Simulation summary

Q: What does PBE0@PBE give for orthorhombic InGaPAs [Pmm2, No. 25]?
A: The calculated minimum vertical band gap is 1.645 eV.

Q: What does Stillinger-Weber (force field) give for wurtzite CdS [P63mc] (+1.5% biaxial strain in the (0001) plane)?
A: The mean atomic volume is 25.4 Å³ per atom.
Measurements on unstrained CdS (P63mc) find a volume of 25.12 Å³/atom (diffraction).